Simulation summary

compound	space group	experiment	theory	result
Ba2BiInS5	Cmc21	band gap = 1.55 eV (UV-vis-NIR optical absorption)	HSE	computed E_g^dir 2.76 eV; computed E_g (with SOC) 2.05 eV; computed min. direct gap (incl. SOC) 2.49 eV
CrGeNb	P-62m	-	r²SCAN	enthalpy of formation -0.30 eV/atom
Br2Cs8O3	C2/m	-	r2SCAN+rVV10	mean net atomic charge of Cs from Bader analysis 0.76 e; mean net atomic charge of O from Bader analysis -1.45 e; mean net atomic charge of Br from Bader analysis -0.85 e
CdTi	P4/nmm	-	r²SCAN	unscreened Drude ħω_p 4.24 eV; smallest principal Drude plasma energy ħω_p 3.68 eV; lowest-energy plasmon 11.62 eV; α_s (opaque sample) 40 %; luminous transmittance of a 10 nm thick film 17 %; hyperbolic spectral bandwidth Δ(ħω) 0.00 eV
CGe2NTi4	P-3m1	-	r²SCAN	Ti 3d orbital occupancy per atom 2.8; normalized first moment of the occupied Ti 3d projected density of states about E_F -2.78 eV; Ge 4s orbital occupancy per atom 1.5; normalized first moment of the occupied Ge 4s projected density of states about E_F -8.95 eV; Ge 4p orbital occupancy per atom 2.9; normalized first moment of the occupied Ge 4p projected density of states about E_F -3.45 eV
MgTe2Zr6	P-62m	-	r²SCAN	enthalpy of formation -0.43 eV/atom
Ag3HgBr2F6	C2/m	-	r²SCAN	m_e* 1.00 m₀
Pt3Pu5	P63/mcm	-	r²SCAN	Pu 6d PDOS at E_F (states/eV/Pu atom) 0.36; Pu 5f PDOS at E_F (states/eV/Pu atom) 0.85; Pt 5d PDOS at E_F (states/eV/Pt atom) 0.12
Br3ClV2	C2/m	-	HSE	maximum absolute local magnetic moment on V (atomic-sphere integration) 2.51 μB
Al2GdNi	Cmcm	-	r²SCAN	mean atoms-in-molecules (AIM) basin volume for Gd 18.6 Å³; mean atoms-in-molecules (AIM) basin volume for Ni 26.2 Å³; mean atoms-in-molecules (AIM) basin volume for Al 13.7 Å³
Fe6O35V12	P1	-	r2SCAN+U	shortest V–O bond length 1.64 Å; shortest Fe–O bond length 1.92 Å
Cd2(BO3)(OH)·H2O	P1	-	r²SCAN	cell volume per atom 10.7 Å³ per atom